Simulation summary

compound; symmetry; functional; result; observed
YTaO4; I41/amd; M08-SO; calculated band gap 8.46 eV; YTaO4 (P2/c): band gap = 5.1 eV (powder, absorption edge and luminescence excitation)
Zn₄Cu₄Au; I4/mmm; r²SCAN; formation energy -0.10 eV per atom; -